First-principles data

| compound | symmetry | system | theory | remark | result | expt. |
|---|---|---|---|---|---|---|
| palmierite-type Ba₃Nb₂O₈ | - | -2.4% equibiaxial strain in (0001), other strain components zero | HSE | - | calculated minimum direct energy gap 6.393 eV | - |
| KInSe | Cmcm | - | r²SCAN | - | density ρ 4.429 g/cm^3; mean nearest-neighbour (NN) spacing 3.227 angstrom; lattice constant a 5.527 angstrom; lattice constant b 9.556 angstrom; cell length c 6.612 angstrom; ⟨d⟩ from the In site to its 2 NNs 3.306 angstrom | - |
| rhombohedral NaIrS₂ | R3̄m | - | r²SCAN+D3(BJ)-ATM | without LO-TO splitting | ω_max(Γ) 350 cm^-1 | - |
| hexagonal NbHfS₄ | P6̄m2 | - | r²SCAN+D3(BJ) | - | calculated electronic band gap 0.00 eV | - |
| monoclinic Cu₂ZnGeTe₃S | Cm | +2.4% strain applied along the [010] axis | r²SCAN | - | volume 25.1 Å^3/atom | - |
| CuInSe2 | Pm | at 0.5 GPa | rVV10 | without LO-TO splitting | ω_max(Γ) 208 cm^-1 | CuInSe2 (I-42d) at ambient pressure: highest zone-centre phonon 212 cm⁻¹ (unpolarised far-infrared reflectivity) |
| trigonal Mg₂CdZn₃O₆ | P3m1 | - | MACE-MPA-0 (machine-learned potential) | without LO-TO splitting | ω_max(Γ) 530 cm^-1 | - |
| orthorhombic NiCoAl | Cmcm | - | r²SCAN | - | K0 180 GPa | - |
| Cd5SSe3Te | I4mm | - | rVV10 | doubtful: it includes the strain energy of another functional's geometry | formation energy from the elements -0.42 eV per atom | - |
| trigonal InGa₂Al₃Sb₆ | P3m1 | at a pressure of 1 GPa | MACE-MPA-0 (machine-learned potential) | without LO-TO splitting | ω_max(Γ) 297 cm^-1 | - |
| CsCl-type PdIn | - | (111) biaxial strain, ε = -2% | r²SCAN | - | volume 17.1 Å^3/atom | - |
| trigonal CdGeSeTe | P3m1 | - | rVV10 | - | volume 31.1 Å^3/atom | - |
| monoclinic CoNi₃Pd₂ | P2/m | - | HSE | - | DOS within ~0.2 eV of EF 0.208 states/eV per atom; spin polarization near the Fermi level -13.09 %; highest spin magnetic moment among all atomic sites 2.217 μB | - |
| orthorhombic Ca₃ZnO₄ | Cmmm | -1.6% strain applied along the [001] axis | r²SCAN | - | longest Zn–neighbour distance in the first coordination sphere 2.403 angstrom; avg. transverse strain εT 0.591 % | - |
| monoclinic InGa₂AlSbP₃ | Pm | - | TPSS | doubtful: it includes the strain energy of another functional's geometry | mixing enthalpy with respect to Pm Ga₃AlSbP₃ and Pm In₃AlSbP₃ -7.754 meV per atom | - |
| Cs2NaLiSe2 | P-4m2 | - | r²SCAN | - | direction-averaged optical dielectric constant 3.866; zero-frequency electronic refractive index (directional average) 1.966; Δn (ne − no) -0.031 | - |